First-principles data

Compound & Space group & System & Theory & Remark & Result & experiment \\
\hline
LaGa$_{2}$ & P6/mmm, #191 & - & r2SCAN+SOC & - & volume 23.9 Å³ per atom & volume = 23.79 Å³/atom (diffraction) \\
AlSiS & R-3m, #166 & -0.75% biaxial strain in the (0001) plane & MACE-MPA-0+D3(BJ) (machine-learned potential) & - & energy relative to the unstrained cell 0.845 meV/atom; mean in-plane stress, positive in tension -0.891 GPa & - \\
Cd$_{6}$S$_{4}$TeSe & Cm, #8 & - & DFT-r2SCAN & - & density 5.096 g/cm³; mean distance to the nearest neighbour 2.579 Å; lattice constant a 7.386 Å; lattice constant b 12.81 Å; lattice constant c 6.951 Å; β of the conventional cell 90.00 ° & - \\
Nb$_{3}$VSn$_{2}$ & Amm2, #38 & - & DFT-PBEsol & - & energy of formation -0.15 eV per atom & - \\
AlInO$_{2}$Cl$_{2}$ & Pmm2, #25 & - & vdW-DF3-opt1 & - & calculated band gap 3.07 eV & - \\
CsI2 & C2/m & - & DFT-HSE06 & - & calculated band gap 2.62 eV & - \\
Ta3NbRh4In2 & Amm2 & - & DFT-r2SCAN & - & mean distance from Nb to its 14 nearest neighbours 2.960 Å & - \\
CsIF & I4/mmm, #139 & - & DD-RSH-CAM & - & calculated band gap 4.70 eV & - \\
AlTaO$_{4}$ (aluminium tantalate) & I4$_{1}$md, #109 & - & DFT-HSE06 & - & highest zone-centre vibration of the computed cell 900.0 cm⁻¹ & - \\
In$_{2}$Te$_{5}$ (diindium pentatelluride) & C2/m, #12 & - & r2SCAN+D4 & - & mean electron mass 0.31 electron masses & - \\
Zr$_{3}$PdZn$_{2}$ & P4mm, #99 & - & DFT-r2SCAN & - & volume 18.6 Å³ per atom & - \\
Al$_{3}$NPAs & P3m1, #156 & +0.5% biaxial strain in the (11-20) plane & DFT-r2SCAN & - & calculated band gap 0.00 eV & - \\
Fe$_{3}$Co$_{4}$Ge & P4/mmm, #123 & - & LDA (VWN) & - & net moment 1.78 μB per atom & - \\
HfTiCu4In2 & P4/mmm & - & DFT-r2SCAN & - & energy of formation -0.18 eV per atom & - \\
YTeH & C2/m & - & PBE0-1/3+SOC & - & calculated band gap 1.75 eV & - \\
IF$_{3}$ (iodine(III) fluoride) & Cmc2$_{1}$, #36 & at 4 GPa & HSE06+D3(BJ) & - & calculated band gap 2.82 eV & - \\
Ag$_{2}$CdPbSe$_{2}$Te$_{2}$ & Fmm2, #42 & - & r2SCAN+rVV10 & - & energy of formation -0.22 eV per atom & - \\
ScNb$_{3}$Zr$_{2}$ & P-62m, #189 & - & r2SCAN+SOC & - & density of states within about 0.2 eV of the Fermi level 1.180 states/eV per atom & - \\
TiSi & P63/mmc & - & MS2 & doubtful: it includes the strain energy of another functional's geometry & energy of formation -0.45 eV per atom & TiSi (Pnma): formation enthalpy = -39.2 kcal/mol, or -0.85 eV/atom (298 K) \\
MgCdZn$_{3}$S$_{5}$ & R3m, #160 & -2% biaxial strain in the (0001) plane & DFT-r2SCAN & - & lattice constant a 3.826 Å; lattice constant c 48.99 Å; density 3.955 g/cm³; mean distance to the nearest neighbour 2.359 Å; shortest distance from Zn to its first shell of neighbours 2.322 Å; longest distance from Zn to its first shell of neighbours 2.345 Å & - \\
HfNbF$_{6}$ & Fm-3m, #225 & - & DFT-r2SCAN & - & density 4.465 g/cm³; mean distance to the nearest neighbour 2.037 Å; lattice constant a 8.307 Å; mean distance from the Hf site to its 6 nearest neighbours 2.024 Å & - \\
stannite Cu$_{2}$ZnSiTe$_{4}$ & - & - & DFT-PBEsol & - & lowest optical phonon at the zone centre (negative if imaginary) 52.62 cm⁻¹; mean lattice thermal conductivity at 300 K 9.714 W/(m K); lattice thermal conductivity across the c axis at 300 K 10.14 W/(m K); lattice thermal conductivity along the c axis at 300 K 8.860 W/(m K); mean lattice thermal conductivity at 300 K with a single isotope of each element 10.00 W/(m K) & - \\
Ba$_{2}$CN$_{2}$BrI & Cm, #8 & - & MACE-MPA-0+D3(BJ) (machine-learned potential) & without LO-TO splitting & top optical phonon 2022 cm⁻¹ & - \\
TaCuRhZn & I-4m2, #119 & - & r2SCAN+rVV10 & - & volume 14.0 Å³ per atom & - \\
Ti$_{3}$Ru$_{2}$Ga & P4/mmm, #123 & - & DFT-PBEsol & - & lowest optical phonon at the zone centre (negative if imaginary) 117.3 cm⁻¹ & - \\
ZrPdAg & I4mm, #107 & - & DFT-r2SCAN & - & density of states within about 0.4 eV of the Fermi level 0.432 states/eV per atom & - \\
Cs$_{3}$AuCl$_{2}$ & I4/mmm, #139 & - & DFT-PBEsol & without LO-TO splitting & top optical phonon 113 cm⁻¹ & - \\
NbSi5C6 & P3m1 & - & vdW-DF-cx & doubtful: it includes the strain energy of another functional's geometry & energy of formation -0.13 eV per atom & - \\
HfSeH2 & R3m & -0.75% biaxial strain in the (0001) plane & DFT-PBEsol & - & volume 11.5 Å³ per atom & - \\
Sc$_{2}$Al$_{3}$AgSe$_{8}$ & Imm2, #44 & - & SCAN+rVV10 & - & energy of formation -1.17 eV per atom & - \\
Pb$_{2}$CdS$_{2}$Se & P3m1, #156 & - & DFT-r2SCAN & doubtful & mean electron mass 0.26 electron masses & - \\
WVCSi & Pmm2, #25 & - & LDA (VWN) & - & calculated band gap 0.00 eV & - \\